First-principles data

Calculations on trigonal Nd2O2S in P-3m1 with r2SCAN+rVV10 yield a r2SCAN phonon thermal conductivity in the a direction at 300 K from Boltzmann transport theory of 17.62 W/(m K), a b-axis κ_l at T = 300 K obtained by solving the BTE with the r²SCAN functional of 17.62 W/(m K), a c-axis lattice thermal conductivity at 300 K from the Boltzmann transport equation with r2SCAN of 12.39 W/(m K), a phonon mean-free-path at a normalised accumulated thermal conductivity of 0.5 at 300 K (Peierls–Boltzmann equation, r²SCAN) of 82.2 nm, an isotope-pure κ_ph at T = 300 K, averaged over directions (BTE, r2SCAN) of 16.35 W/(m K) and a four-phonon scattering fraction for heat-carrying modes at 300 K from the Boltzmann transport equation with r2SCAN of 4.0 %.

With linear response in r2SCAN, we obtain for SrPd5 in P6/mmm an EPC constant λ (r2SCAN, SOC-corrected where applicable) of 0.37.

With r²SCAN, we obtain for monoclinic Zr4GeSb7 in Pm a K_0 of 93 GPa.

With PBEsol, we obtain for the (111) face of cubic Li2PtIn intermetallic in F-43m an E_surf of 0.9 J m⁻².

With r²SCAN, we obtain for rhombohedral sodium indium chloride NaInCl3 in R3 an average volume per atom of 27 Å^3/atom.

With r2SCAN+rVV10, we obtain for orthorhombic In2Sn3Bi2 intermetallic in Pnnm a total magnetic moment per atom of 0.0 μ_B/atom.

Calculations on monoclinic rubidium barium iridium oxide RbBa2IrO6 in P2_1/c with r²SCAN (remark: the magnetic order is undecided) yield a maximum local magnetic moment of 0.77 μB, a saturation magnetisation μ_0M_s of 0.14 T, an unsigned degree of spin polarisation at E_F of 100 % and an energetic preference for ferromagnetism over the lowest-lying alternative ordering of -2 meV per magnetic atom.

With isotropic Eliashberg theory in PBEsol, we obtain for hexagonal TbCd3 intermetallic in P6_3/mmc an isotropic Eliashberg T_c of 0.2 K.

Calculations on the (100) surface of SrIr2In2 in I4/mmm with r2SCAN+rVV10 yield a vacuum work function of 4.1 eV.

With r2SCAN+D4, we obtain for trigonal cadmium phosphide CdP2 in P-3m1 a calculated band gap of 0.0 eV. When CdP2 (phase not stated) is measured, the band gap is 2.02 eV.

Calculations on cubic V6SiAs in Pm-3 with r²SCAN yield a heat of formation of -0.5 eV atom⁻¹.

With r2SCAN+rVV10, we obtain for monoclinic thallium dysprosium chloride TlDyCl4 in C2/c a heat of formation of -2.2 eV atom⁻¹.

With r2SCAN+rVV10, we obtain for tetragonal ZrNbMo intermetallic in P4/nmm (remark: the magnetic order is undecided) a total magnetic moment per atom of 0.1 μ_B/atom.

With r²SCAN, we obtain for FeIrO4 in Cmmm an average volume per atom of 10 Å^3/atom.

With G0W0 from r2SCAN, we obtain for Hf2ZnN in Cmcm an excited-electron lifetime at 2 eV from one-shot GW of 6.9 fs, an electron inelastic mean free path λ at 2 eV in the G0W0 approximation of 2.8 nm, an electron inelastic mean free path λ at 5 eV in the G0W0 approximation of 0.7 nm, a hot-hole lifetime at 2 eV (G0W0) of 5.4 fs and a hot-hole inelastic mean free path λ_h at 2 eV from one-shot GW of 1.8 nm.

With a photodiode's simulation (drift-diffusion, with HSE06's gap and carriers and r2SCAN's spectrum), we obtain for rhombohedral yttrium bismuth oxide YBi3O6 in R-3 an efficiency-bandwidth product of 0.00 GHz and a quantum efficiency at a wavelength of 850 nm of 0.00 %.

With r²SCAN, we obtain for orthorhombic MnFeGa intermetallic in Pnma an average volume per atom of 13 Å^3/atom.

With r2SCANh, we obtain for Ba8In8O19 in Cm an average volume per atom of 17 Å^3/atom.

Calculations on orthorhombic thorium mercury carbide Th3Hg2C in Pmmn with PBEsol yield an average volume per atom of 24 Å^3/atom.

With r2SCAN+rVV10, without spin-orbit coupling, averaged at 300 K, over all directions, we obtain for rhombohedral calcium tin telluride Ca3SnTe4 in R-3m a direction-averaged hole mass of 0.61 m0.

With DD-r2SCANH with spin-orbit coupling, we obtain for cubic BaZrO3 in Pm-3m a calculated band gap of 5.6 eV. Measurements on it find an optical gap of 4.76 eV (assuming an indirect gap, at an unstated temperature, from a Tauc plot of transmission, on a single crystal).

Calculations on tetragonal NaPt3Be2 intermetallic in P4/mmm with r²SCAN yield an average volume per atom of 13 Å^3/atom.

With HSE06, we obtain for orthorhombic calcium lutetium oxide CaLu2O4 in Pnma a calculated band gap of 5.3 eV.

Calculations on the (111) face of orthorhombic Mg2MnGa3 intermetallic in Cmcm with r²SCAN yield an E_surf of 0.9 J m⁻².

With r²SCAN, we obtain for the (001) face of orthorhombic Hf3Sn intermetallic in Cmcm an E_surf of 1.6 J m⁻².

Calculations on orthorhombic YSn2 intermetallic in Cmmm with r²SCAN yield a total magnetic moment per atom of 0.0 μ_B/atom.

With AMSET (on r2SCAN's bands), we obtain for ZnSc2S4 thiospinel an electron mobility in the photodiode of 130.1 cm²/(V s) and a hole mobility in the photodiode of 31.6 cm²/(V s).

Calculations on Cu5GeP in P4/mmm with r²SCAN yield a crystal density of 7.77 g/cm³, an energy relative to the most stable decomposition products of 34 meV atom⁻¹, a cohesive energy of 3.84 eV atom⁻¹ and a total density of states (TDOS) at E_F of 0.26 per eV per atom.

Calculations on rhombohedral strontium bismuth oxide SrBiO3 in R3 with r²SCAN yield a lightest principal electron mass of 3.47 m0, a maximum directional electron effective mass of 3.82 m0, a vertical energy gap from the conduction band edge to the next band up of 2.04 eV, a minimum interband spacing to the next-higher band over near-edge electron states of 1.70 eV, an abs(E_c↑ − E_c↓) of 0.00 eV and a minimum eigenvalue of the hole effective-mass tensor of 11.02 m0.

With r2SCAN+U, we obtain for tetragonal spinel CuCr2O4 a position of the strongest infrared absorption line of 486 cm-1, an integrated intensity of the strongest infrared band of 1499 km/mol per formula unit, a total IR intensity per unit volume of 64.19 km/mol per Å³, a ratio of strongest-line to total infrared intensity (I_max/I_tot) of 33 % and a frequency of the highest optical mode at q = 0 neglecting LO–TO splitting of 646 cm-1.

Calculations on monoclinic Dy2Te4O11 in C2/c with HSE06, of the electrons alone, at long wavelengths yield a n_max − n_min of 0.271 and a refractive index n of 2.023.

Calculations on 2H-WSe2 in P63/mmc with r2SCAN+D4 yield an average volume per atom of 21 Å^3/atom. Experimentally, WSe2 (P63/mmc) has a volume of 20.15 Å³/atom (diffraction).